Computed values

PET-OMat-S (machine-learned potential) run on AgIn₂Sn (Cmmm, orthorhombic) (remark: doubtful: it relaxed to a cell whose proportions differ from the given one's by over 8%; without LO-TO splitting) finished: highest zone-center phonon = 121 cm⁻¹
PBE run on antifluorite Mg₂Sn, pressurized to 1 GPa (remark: without LO-TO splitting) finished: highest zone-center phonon = 250 cm⁻¹; vs experiment: Mg2Sn (antifluorite, Fm-3m) at ambient pressure: highest zone-centre phonon 221 cm⁻¹ (ceramic, 300 K, Raman spectroscopy)
PET-OMAD-S (machine-learned potential) run on BAlAsSb (R3m, rhombohedral) (remark: without LO-TO splitting) finished: highest zone-center phonon = 537 cm⁻¹
GFN1-xTB (tight binding) run on Ga6N5P (Cm) (remark: without LO-TO splitting) finished: highest zone-center phonon = 486 cm⁻¹
EAM (force field) run on Ti3MoAl8 (Amm2) (remark: without LO-TO splitting) finished: highest zone-center phonon = 286 cm⁻¹
PBEsol run on B₃Al₂P₃As₂ (Imm2, orthorhombic) (remark: without LO-TO splitting) finished: highest zone-center phonon = 687 cm⁻¹
PET-MAD-S 1.6 (machine-learned potential) run on TaWMoN₃ (R3, rhombohedral) (remark: without LO-TO splitting) finished: highest zone-center phonon = 504 cm⁻¹
SevenNet-0 (machine-learned potential) run on MnCuAl4 (I422) (remark: without LO-TO splitting) finished: highest zone-center phonon = 314 cm⁻¹
Tersoff (force field) run on Ge₇Si (P3m1, trigonal) (remark: without LO-TO splitting) finished: highest zone-center phonon = 424 cm⁻¹
PBE run on wurtzite AlAs (P6₃mc, hexagonal) (remark: without LO-TO splitting) finished: highest zone-center phonon = 349 cm⁻¹; vs experiment: AlAs (zinc blende, F-43m): highest zone-centre phonon 363 cm⁻¹ (Raman)
PBE+D3 run on SiSe₂ (I-42d, tetragonal) (remark: without LO-TO splitting) finished: highest zone-center phonon = 436 cm⁻¹; vs experiment: SiSe2 (bulk chain structure of edge-sharing tetrahedra, Ibam): highest zone-centre phonon 515 cm⁻¹ (Raman)
PBEsol run on orthorhombic RuB₂, under uniaxial strain of -2.4% in the [100] direction (remark: without LO-TO splitting) finished: highest zone-center phonon = 854 cm⁻¹
PBEsol run on CdHgS2 (P3m1), +1.5% biaxial strain in the (0001) plane (remark: without LO-TO splitting) finished: highest zone-center phonon = 284 cm⁻¹
rev-vdW-DF2 run on Sn2CGe (P-4m2) (remark: without LO-TO splitting) finished: highest zone-center phonon = 463 cm⁻¹
PET-OMAD-S (machine-learned potential) run on SnWS5 (I4mm) (remark: without LO-TO splitting) finished: highest zone-center phonon = 524 cm⁻¹
MACE-MPA-0 (machine-learned potential) run on TaNbN₂ (I4₁/amd, tetragonal) (remark: without LO-TO splitting) finished: highest zone-center phonon = 451 cm⁻¹
GFN1-xTB (tight binding) run on SnSi₃ (P-4m2, tetragonal) (remark: without LO-TO splitting) finished: highest zone-center phonon = 455 cm⁻¹
LDA run on GeBiGaSe₄ (I-4m2, tetragonal) (remark: without LO-TO splitting) finished: highest zone-center phonon = 168 cm⁻¹
SevenNet-l3i5 (machine-learned potential) run on hexagonal NbB₂, under uniaxial strain of -2% in the [0001] direction (remark: without LO-TO splitting) finished: highest zone-center phonon = 780 cm⁻¹
PBE run on WMo (Cmmm), -3.6% biaxial strain in the (001) plane, other dimensions held (remark: without LO-TO splitting) finished: highest zone-center phonon = 273 cm⁻¹
MACE-MPA-0 (machine-learned potential) run on AgCuAl (P3m1, trigonal) (remark: without LO-TO splitting) finished: highest zone-center phonon = 257 cm⁻¹
PBEsol run on anatase TiO₂ (I4₁/amd, tetragonal) (remark: without LO-TO splitting) finished: highest zone-center phonon = 621 cm⁻¹; vs experiment: highest zone-centre phonon 639 cm⁻¹ (anatase, powder, Raman)
PBEsol run on Pb2SnTiO6 (P4mm) (remark: without LO-TO splitting) finished: highest zone-center phonon = 730 cm⁻¹
PET-OMat-S+D3(BJ) (machine-learned potential) run on wurtzite CuCl (P6₃mc, hexagonal), under uniaxial strain of +1% in the [1-100] direction (remark: without LO-TO splitting) finished: highest zone-center phonon = 277 cm⁻¹; vs experiment: unstrained CuCl (F-43m): highest zone-centre phonon 166 cm⁻¹ (4.2 K, inelastic neutron scattering)